DFT results

Task: estimate the HISS result for TaW2MoN4 (Pmm2, #25).
Answer: density of states within about 0.2 eV of the Fermi energy 0.326 states/eV per atom

Task: estimate the LDA (VWN) result for HfAuLi2 (F-43m) (on the lattice of HfAuZn2).
Answer: density of states within about 0.2 eV of the Fermi energy 1.214 states/eV per atom and mean magnitude of the group velocity on the Fermi surface 1.429 10⁵ m/s

Q: What does r²SCAN give for VCr2 (C2/m, #12)?
A: The mean distance between the chromium site and the 8 closest atoms is 2.482 Å.

Task: estimate the vdW-DF result for ScAu5 (P4/mmm) (remark: doubtful: it relaxed to a cell whose proportions differ from the given one's by over 8%).
Answer: density of states within about 0.2 eV of the Fermi energy 0.414 states/eV per atom

Task: estimate the r²SCAN result for Pb7STe6 (R-3m).
Answer: direction-averaged hole mass m_h (harmonic mean) 0.141 m0

Q: What does LDA give for CsBa2TaO5 (Immm) (remark: doubtful: it includes the strain energy of another functional's geometry)?
A: The ΔE_f is -3.0 eV per atom.

Q: What does PET-OMat-S (machine-learned potential) give for Ca2LaS3 (P-3m1, #164)?
A: The isotropic shear modulus μ (Hill approximation) is 39.43 GPa, the Young's modulus (Voigt–Reuss–Hill average) is 97.60 GPa, the elastic stiffness c11 is 111.5 GPa, the elastic stiffness c12 is 32.39 GPa, the elastic stiffness c13 is 42.18 GPa and the elastic stiffness c33 is 101.5 GPa.

Q: What does r²SCAN give for alpha-WO3 (P4/nmm, #129) (-1.2% biaxial strain in the (100) plane)?
A: The atomic volume is 14 Å^3/atom.
In the lab, unstrained WO3 (P4/nmm) shows a volume of 13.83 Å³/atom (diffraction).

Task: estimate the MACE-MPA-0 (machine-learned potential) result for Ru2Ni3Ag (P4/mmm).
Answer: ΔE_f 0.2 eV per atom

Task: estimate the r²SCAN result for LaLu3S4F4 (Imm2, #44).
Answer: calculated density 7.100 g/cm3, average nearest-neighbor distance ⟨d_NN⟩ 2.445 Å, unit-cell parameter a 3.936 Å, lattice parameter b 15.16 Å, c-axis lattice parameter 6.807 Å and average distance d_avg from La to the 3 nearest atoms 2.364 Å

Task: estimate the r²SCAN result for RuRhPtAl3 (Amm2, #38) (remark: without LO-TO splitting).
Answer: highest optical phonon frequency at Γ 350 cm^-1

Task: estimate the PBEsol result for RbSc2Cl7 (Cmmm, #65).
Answer: CBM effective mass 1.26 m0

Q: What does PET-OMat-S (machine-learned potential) give for Al2NP (R3m, #160)?
A: The compression modulus is 110 GPa.

Task: estimate the r²SCAN result for LaSi2NbO8 (I-4m2, #119).
Answer: elastic stiffness c33 449.2 GPa, elastic stiffness c44 55.80 GPa, Voigt-Reuss-Hill Poisson ratio ν_VRH 0.336, longitudinal sound velocity v_l (polycrystalline) 7.607 km s⁻¹, shear sound speed (polycrystalline) 3.779 km s⁻¹ and θ_D from elastic constants 553.7 K

Q: What does r²SCAN give for InGa5B2P8 (R3m) (on the lattice of InGa5B2As8)?
A: The average nearest-neighbor distance ⟨d_NN⟩ is 2.309 Å and the average distance from the P site to its first coordination shell is 2.395 Å.

Task: estimate the CHGNet 0.3.0+D3(BJ) (machine-learned potential) result for orthorhombic LaGaO3 (Pnma) (-1.5% biaxial strain in the (001) plane).
Answer: strain energy 3.728 meV/atom and average in-plane stress (σ_xx + σ_yy)/2 (tensile > 0) -3.267 GPa

Task: estimate the PBEsol result for Cd5PbSe6 (C2/m).
Answer: average distance d_avg from Pb to the 6 nearest atoms 2.970 Å and average distance d_avg from Cd to the 6 nearest atoms 2.831 Å

Task: estimate the MACE-MPA-0 (machine-learned potential) result for Ba4SrAu2S7O (Cm, #8).
Answer: ΔE_f -1.4 eV per atom

Task: estimate the PBEsol+DMFT result for Cr2Se3 (R-3c, #167).
Answer: largest persistent d-electron local moment in the paramagnet 3.245 μ_B and largest instantaneous d-shell magnetic moment 3.451 μ_B

Q: What does HSE06 give for SnC (P3m1, #156) (+0.8% biaxial strain in the (0001) plane)?
A: The theoretical E_gap is 1.6 eV.

Q: What does PET-MAD-S 1.6 (machine-learned potential) give for Ti3Nb2Au (P4/mmm, #123)?
A: The atomic volume is 17 Å^3/atom.

Task: estimate the PBEsol result for CdAl3N (Pm-3m, #221).
Answer: atomic volume 14 Å^3/atom

Task: estimate the PBEsol result for rock salt BaTe (remark: without LO-TO splitting).
Answer: highest optical phonon frequency at Γ 96 cm^-1

Task: estimate the r²SCAN result for MgZn4Te2Se3 (P1, #1).
Answer: ⟨ε_∞⟩ 6.473 and static refractive index n(0) averaged over directions 2.544

Q: What does r²SCAN give for Au3In (Pmmn, #59)?
A: The lowest zone-center optical phonon frequency (negative if imaginary) is 40.45 cm^-1.

Q: What does PBEsol give for BaCaBeSb2 (Cmc21) (-1.6% biaxial strain in the (100) plane)?
A: The atomic volume is 28 Å^3/atom.

Task: estimate the r²SCAN result for Li2PbGeS4 (I-42m).
Answer: atomic volume 21 Å^3/atom

Q: What does r²SCAN give for Sr2CaLaIr (P4/mmm, #123)?
A: The ΔE_f is -0.2 eV per atom.

Task: estimate the evGW@r²SCAN result for InSbSe3 (Cmc21) (+3% uniaxial strain along [100]).
Answer: theoretical min. direct gap 1.375 eV
In the lab, unstrained InSbSe3 (Pnma) shows a band gap of 0.92 eV (optical measurement).

Task: estimate the r²SCAN result for Ag2In2Zr2Te3Se3 (Pm, #6).
Answer: ΔE_f -0.7 eV per atom

Q: What does BEEF-vdW give for Fr2MoCuI6 (Fm-3m, #225) (at 1 GPa) (remark: not the ground state; without LO-TO splitting)?
A: The highest optical phonon frequency at Γ is 156 cm^-1.

Task: estimate the r²SCAN result for Ca2Ta2O7 (Fd-3m) (-4.5% uniaxial strain along [111]).
Answer: lowest zone-center optical phonon frequency (negative if imaginary) 22.81 cm^-1, ⟨ε_∞⟩ 4.511, static refractive index n(0) averaged over directions 2.124 and extraordinary minus ordinary refractive index -0.028